DFT results

Q: What does DD-RSH-CAM give for tetragonal CsMg₂RbSb₂ (P4mm)?
A: The theoretical smallest direct gap is 1.650 eV.

Task: estimate the DFT-LDA result for monoclinic HgSSeZn (Cc) (uniaxial strain ∥ [010]: +2.4%, transverse dimensions constant) (remark: doubtful: the gap is so narrow that the bands may be crossed or inverted).
Answer: theoretical smallest direct gap 0.036 eV

In experiments on unstrained O2Si (P42/mnm), the optical gap is 8.75 eV (single crystal, 290 K, optical absorption threshold).
Q: What does HSE give for orthorhombic O₂Si (C222₁) (uniaxially strained by +1.5% along [001])?
A: The theoretical smallest direct gap is 7.490 eV.

Task: estimate the r2SCAN+SOC result for tetragonal GeHgRb₂Se₄ (I4̄2m).
Answer: theoretical smallest direct gap 2.080 eV

Q: What does GGA-PBEsol give for tetragonal Br₄HgLi₂ (I4̄2m)?
A: The theoretical smallest direct gap is 2.434 eV.

Experiment gives unstrained CdSnP2 (chalcopyrite, I-42d) a band gap of 1.17 eV (298 K, direct).
Task: estimate the HSE03 result for CdSnP2 (I-42d) (on the lattice of ZnSnP2).
Answer: theoretical smallest direct gap 1.660 eV

Q: What does r²SCAN give for triclinic Ag₂AlInS₃Se (P1)?
A: The theoretical smallest direct gap is 1.455 eV.

Task: estimate the r2SCAN+D3(BJ) result for trigonal ordered Ga₀.₈₇₅Al₀.₁₂₅S (P3m1) (uniaxial strain ∥ [112̄0]: +1%, transverse dimensions constant).
Answer: theoretical smallest direct gap 2.125 eV